First-principles data

| crystal | space group | case | theory | result | lab value |
|---|---|---|---|---|---|
| CsCl-type TiZn | - | - | DFT (r2SCAN) | energy of formation -0.2 eV/atom | - |
| SrPtSbF | P4/nmm | - | DFT (r2SCAN) | energy of formation -2.0 eV/atom | - |
| ZnCoW2O8 | P2 | - | r²SCAN+U | lesser of the donor's d share of the valence edge and the acceptor's d share of the conduction edge 64 % | - |
| tetragonal BaCu2S2 | - | - | HSEsol | theoretical band gap 1.3 eV | BaCu2S2 (phase not stated): band gap = 2.3 eV |
| NaPtAs | P6_3/m | - | DFT (r2SCAN) | net moment 0.0 μB/atom | - |
| rock-salt CsH | Fm-3m | - | DFT (PBE) | density 3.34 g/cm³; cohesive energy 1.65 eV/atom | density = 3.41 g/cm³ (rock salt, X-ray density), cohesive energy = 82.7 kcal/mol (298 K) |
| Na3GeSe3 | P2_1/c | ion: Na, by: vacancy, directions: 1 | a learned potential (on structures that it relaxed and DFT didn't) | migration barrier for Na by vacancies, by a learned potential 0.24 eV | - |
| KAgI2 | Pna2_1 | - | r²SCAN+rVV10 | net moment 0.0 μB/atom | - |
| Na2CrF6 | P4_2/mnm | - | DFT (r2SCAN) | density 2.99 g/cm³; energy above competing phases -52 meV/atom; cohesive energy 4.16 eV/atom | - |
| Cs4FeTe2I2 | Immm | - | r²SCAN+rVV10 | energy of formation -1.2 eV/atom | - |
| Na4TeO5 | P-1 | - | DFT (r2SCAN) | volume 12 Å³/atom | volume = 11.88 Å³/atom (diffraction) |
| BaB3O5Cl | P-421m | - | hybrid DFT (HSE06) | theoretical least direct gap 5.59 eV | - |
| SrMn2Bi2 | I4/mmm | - | r²SCAN+rVV10 | volume 28 Å³/atom | - |
| Yb2AsI | P63/mmc | - | DFT (r2SCAN) | density 7.82 g/cm³; energy above competing phases -10 meV/atom; cohesive energy 3.62 eV/atom; states at Fermi level 0.54 per eV per atom | - |
| CaPdSn | Pnma | - | DFT (r2SCAN) | net moment 0.0 μB/atom | - |
| Rb2WO4 | C2/m | - | DFT (PBE) | theoretical least direct gap 4.62 eV | - |
| Ni15Al4Sn | P4/mmm | - | DFT (r2SCAN) | density 8.14 g/cm³; energy above competing phases 8 meV/atom; cohesive energy 4.73 eV/atom; states at Fermi level 0.55 per eV per atom | - |
| CuBeGaSe3 | Cm | - | hybrid DFT (HSE06) | energy of formation -0.7 eV/atom | - |
| RaThBr6 | P-31c | - | hybrid DFT (HSE06) | theoretical band gap 5.5 eV | - |
| CsAgCl3 | I4/mmm | - | r²SCANh | net moment 0.0 μB/atom | - |
| Ba4TiPo3O12 | R3 | - | hybrid DFT (HSE06) | theoretical least direct gap 2.63 eV; density 7.25 g/cm³; energy above competing phases 24 meV/atom | - |
| K2CuVSe4 | Fddd | no spin | DFT (PBE) | density 3.68 g/cm³; cohesive energy 3.55 eV/atom | - |
| HfV2N3 | P2/c | - | DFT (r2SCAN) | net moment 0.0 μB/atom | - |
| Sc3SeI7 | P3m1 | - | r²SCAN+rVV10 | volume 35 Å³/atom | - |